Computed values

According to GGA-PBEsol, an ultrathin sheet of ordered Mg₀.₅Cd₀.₅Cl₂ has a lowest zone-centre optic mode frequency (negative when imaginary) of 73.61 1/cm.
According to GGA-PBE, cubic MgVO₃ (space group Pm3̄m) has an electronic DOS in a window of about ±0.2 eV centered on the Fermi energy of 0.323 states/eV per atom.
According to BLYP, tetragonal HfMn₄Al₈ (space group I4/mmm) has a cell volume per atom of 15 Å^3/atom.
At the r²SCAN level, cubic OsRhAl₂ (space group Fm3̄m) shows a compression modulus of 234 GPa.
According to GGA-PBEsol, MoCrO6 (space group Amm2) (-1.5% biaxial strain in the (001) plane) has a m_e* of 0.89 m_0.
According to PET-OMAD-S (machine-learned potential), tetragonal ordered HgS₀.₂Se₀.₈ (space group I4̄m2) has a Hill-averaged shear modulus G_H of 13.55 GPa, a Hill-averaged Young's modulus of 37.35 GPa, a second-order elastic constant C11 of 75.66 GPa, a second-order elastic constant C12 of 31.72 GPa, a second-order elastic constant C13 of 46.58 GPa and a second-order elastic constant C33 of 59.73 GPa.
At the GGA-PBEsol level, InLiO (space group P4/mmm) (at 10 GPa) shows a lowest zone-centre optic mode frequency (negative when imaginary) of 75.67 1/cm.
At the GW (G₀W₀@PBE) level, orthorhombic ordered In₀.₅Al₀.₅N (space group Pmn2₁) shows a calculated E_gap of 2.0 eV. As measured, In0.5Al0.5N (alloy, wurtzite, P63mc) has an optical gap of 2.56 eV (film, sputtered on sapphire, degenerate n-type 10^20-10^21 cm-3, Burstein-Moss shifted).
At the MACE-MPA-0 (machine-learned potential) level, BaSeS (space group Cc) (remark: without LO-TO splitting) shows a highest optical phonon frequency at Γ of 321 1/cm.
According to MACE-MPA-0 (machine-learned potential), tetragonal Ba₂FeTaO₆ (space group P4/mmm) (uniaxial [100] strain of +1.2%) (remark: not the ground state) has a cell volume per atom of 14 Å^3/atom.
According to rVV10, trigonal ordered GaTe₀.₂₅Se₀.₇₅ (space group P3m1) (uniaxial [112̄0] strain of +1.5%) has a mean transverse normal strain of -0.375 %.
At the GGA-PBEsol level, HfTiS4 (space group Pmmn) shows a hole eff. mass (directional harmonic avg.) of 0.314 m_0.
According to r²SCAN, SC16 GaAs (space group Pa3̄) has a Hill-averaged shear modulus G_H of 52.55 GPa, a Hill-averaged Young's modulus of 126.2 GPa, a second-order elastic constant C11 of 140.2 GPa, a second-order elastic constant C12 of 35.50 GPa, a second-order elastic constant C44 of 52.66 GPa and a polycrystalline Poisson's ratio ν (Hill average) of 0.201. In the lab, GaAs (F-43m) shows a shear modulus of 46.6 GPa, a Young's modulus of 116 GPa and a Poisson's ratio of 0.24.
At the GGA-PBE level, monoclinic Ba₂BiPbS₆ (space group C2/m) shows a formation energy per atom of -0.8 eV per atom.
According to GGA-PBEsol, orthorhombic ordered In₀.₂₅Ga₀.₅Al₀.₂₅Sb (space group Pmm2) (-2.25% biaxial strain parallel to (100), zero out-of-plane strain) has a total energy per atom referenced to zero strain of 12.48 meV/atom and an average in-plane normal stress (+ tensile, − compressive) of -3.019 GPa.
At the GGA-PBE level, rhombohedral NiPd (space group R3̄m) shows a cell volume per atom of 13 Å^3/atom.